r2SCAN run on sodalite-type zinc monoxide finished: average volume per atom = 14.5 Å³/atom [lab value: ZnO (P63mc): volume 11.90 Å³/atom (293 K, diffraction)]
r²SCAN+rVV10 run on LiTl2SnBr6 (P21/c) finished: average volume per atom = 30.1 Å³/atom
r2SCAN run on V6WFe (Amm2) finished: average volume per atom = 13.3 Å³/atom
r2SCAN run on NaRh2O4 (Pnma) finished: average volume per atom = 10.5 Å³/atom [lab value: volume 10.51 Å³/atom (diffraction)]
r2SCAN run on TmAgPb (P-62m) finished: average volume per atom = 23.8 Å³/atom
r²SCAN+rVV10 run on Rb2Hg2UBr6 (C2/m) finished: average volume per atom = 38.1 Å³/atom
r2SCAN run on Ni6Ga2H (Fm-3m) finished: average volume per atom = 10.0 Å³/atom
r²SCAN+rVV10 run on Cs6SI4 (R-3c) finished: average volume per atom = 51.7 Å³/atom